GaTiF<sub>6</sub> [#2] / r²SCAN+U / magnetic moment per atom 0.12 μ_B/atom
Zr<sub>2</sub>Ta<sub>3</sub>Mo [#166] / DFT-r2SCAN / optical dielectric constant (real part, 633 nm) 4.2 / ε<sub>2</sub> at 633 nm 29
La5YAg4 [P4/mmm] / DFT-r2SCAN / bulk resistivity times mean free path along the axis where the product is largest 78.9 ×10⁻¹⁶ Ω m²
Mg2RhPd [P4/mmm] / DFT-r2SCAN / average volume of magnesium atoms by Bader partitioning 5.3 Å^3 / average volume of rhodium atoms by Bader partitioning 25.2 Å^3 / average volume of palladium atoms by Bader partitioning 24.8 Å^3
K3Bi5(PO4)6 [C2/c] / DFT-r2SCAN / energy above hull (E<sub>hull</sub>) 0.0 meV/atom / cohesive energy E<sub>c</sub> 4.88 eV per atom / density 5.44 g cm⁻³ / formation energy with SOC -2.106 eV per atom
KCdZn<sub>2</sub>(BO<sub>3</sub>)<sub>2</sub>F [#163] / DFT-r2SCAN / principal component of the electric field gradient at the fluorine site 8.62 ×10²¹ V/m² / EFG asymmetry parameter η at the F site 0.00
YMnCo<sub>4</sub> [#216] / DFT-r2SCAN / volume-normalised absorption cross-section of a small spherical particle in water over 400–700 nm 16 μm²/μm³ / volume-normalised absorption cross-section of a small spherical particle in water over 700–1350 nm 3.6 μm²/μm³
Ba2AgGa2 [C2/m] / DFT-r2SCAN / average volume of barium atoms by Bader partitioning 31.4 Å^3 / average volume of silver atoms by Bader partitioning 30.0 Å^3 / average volume of gallium atoms by Bader partitioning 33.0 Å^3
HfTi<sub>5</sub>Mn<sub>4</sub> [#123] / DFT-r2SCAN / optical dielectric constant (real part, 633 nm) 2.4 / ε<sub>2</sub> at 633 nm 17
BiPd<sub>2</sub>Te<sub>2</sub> [#194] / r²SCAN+rVV10 / plasma frequency 4.64 eV / rms Fermi velocity ⟨v_F²⟩^(1/2) 6.57 ×10⁵ m/s / bulk resistivity × electron mean free path 15.5 ×10⁻¹⁶ Ω m² / smallest intraband plasma frequency 4.40 eV / maximum plasma frequency 4.76 eV / best-axis ρλ 14.9 ×10⁻¹⁶ Ω m²
Ru<sub>2</sub>RhAl<sub>3</sub> [#65] / DFT-r2SCAN / optical dielectric constant (real part, 633 nm) 0.03 / ε<sub>2</sub> at 633 nm 6.4
Sn<sub>3</sub>As<sub>4</sub> [#215] / r²SCAN+rVV10 / tin 5s occupation number per atom 1.3 / occupied Sn 5s band centre relative to the VBM -7.50 eV / tin 5p occupation number per atom 2.3 / arsenic 4s occupation number per atom 1.7 / occupied As 4s band centre relative to the VBM -10.17 eV / arsenic 4p occupation number per atom 3.5
LiCo(CO<sub>3</sub>)<sub>2</sub> [#148] / r²SCAN+U / Co NQCC (absolute value) 1.48 MHz / highest Co NQR frequency 0.318 MHz / principal component of the electric field gradient at the carbon site 2.90 ×10²¹ V/m² / EFG asymmetry parameter η at the C site 0.00 / principal component of the electric field gradient at the oxygen site 12.5 ×10²¹ V/m² / EFG asymmetry parameter η at the O site 0.89
AcPdScSe<sub>3</sub> [#11] / DFT-r2SCAN / cell volume per atom 23.7 Å^3/atom
NiRu<sub>2</sub>Pt<sub>8</sub> [#12] / DFT-r2SCAN / magnetic moment per atom 0.34 μ_B/atom
V9O21(PO4) [I-4] / DFT-r2SCAN / electron effective mass along c 0.59 m₀
SrAgSi [I-4m2] / DFT-r2SCAN / light transmittance τ<sub>v</sub> of a 10 nm layer 38 % / spectral width of the hyperbolic regime 0.00 eV / average imaginary part of the interband relative permittivity (800–2500 nm) 29
Fe<sub>4</sub>Rh<sub>4</sub>Pt<sub>5</sub> [#87] / DFT-r2SCAN / Fe 3d contribution to N(E<sub>F</sub>) in states per eV per Fe atom 0.56 / Rh 4d contribution to N(E<sub>F</sub>) in states per eV per Rh atom 1.04 / Pt 5d contribution to N(E<sub>F</sub>) in states per eV per Pt atom 0.47
Y<sub>5</sub>CuZn<sub>4</sub> [#123] / DFT-r2SCAN / heat of formation -0.35 eV per atom
KMnCmWO<sub>6</sub> [#4] / r²SCAN+U / cell volume per atom 12.9 Å^3/atom
Fe<sub>2</sub>Co<sub>5</sub>Ir [#139] / DFT-r2SCAN / Fe 3d contribution to N(E<sub>F</sub>) in states per eV per Fe atom 0.31 / Co 3d contribution to N(E<sub>F</sub>) in states per eV per Co atom 0.65 / Ir 5d contribution to N(E<sub>F</sub>) in states per eV per Ir atom 0.63
K2AgI3 [Pnma] / r²SCAN+rVV10 / cell volume per atom 37.9 Å^3/atom [expt.: volume = 38.52 Å³/atom (diffraction)]
Rb<sub>3</sub>AlS<sub>3</sub> [#12] / DFT-HSE06 / computed smallest valence-to-conduction band separation at the same k-point 3.87 eV / computed E<sub>g</sub>^SOC 3.83 eV
HfCuSiP [#129] / DFT-r2SCAN / plasma frequency 3.53 eV / rms Fermi velocity ⟨v_F²⟩^(1/2) 7.24 ×10⁵ m/s / bulk resistivity × electron mean free path 30.0 ×10⁻¹⁶ Ω m² / smallest intraband plasma frequency 2.15 eV / maximum plasma frequency 4.04 eV / best-axis ρλ 23.9 ×10⁻¹⁶ Ω m²